First-principles data

Compound	Space group	System	Functional	Remark	Result	experiment
tetragonal NbTi2Ru3	P4/mmm, #123	-	r2SCAN	-	formation enthalpy -0.65 eV per atom	-
cubic HfAuZnIn	F-43m, #216	-	PBEsol	-	average DOS within approximately ±0.2 eV of the Fermi level 0.301 states/eV per atom; shear modulus (VRH average) 25.74 GPa; aggregate Young's modulus Y (VRH) 72.18 GPa; C11 139.1 GPa; C12 114.4 GPa; C44 41.90 GPa	-
cuprite copper(I) oxide	-	+0.75% [111] uniaxial strain	rigid-ion Morse (force field)	-	mean atomic volume 13.0 Å3/atom	unstrained Cu2O (Pn-3m): volume 12.96 Å³/atom (diffraction)
orthorhombic SrCaNb2B8	Immm, #71	-	HSE06	-	mean atomic volume 10.7 Å3/atom	-
cubic ScLaAgCu	F-43m, #216	-	r2SCAN	-	mean atomic volume 22.6 Å3/atom	-
tetragonal AgIn3P2Te2	P-4m2, #115	-	HISS+SOC	-	calculated energy gap 0.96 eV	-
tetragonal Pd7In	I4/mmm, #139	-	PET-MAD-S 1.6 (machine-learned potential)	without LO-TO splitting	top zone-centre optical mode 210 cm⁻¹	-
MnCu2Ga	Fm-3m	-	PBEsol	-	formation enthalpy -0.02 eV per atom	-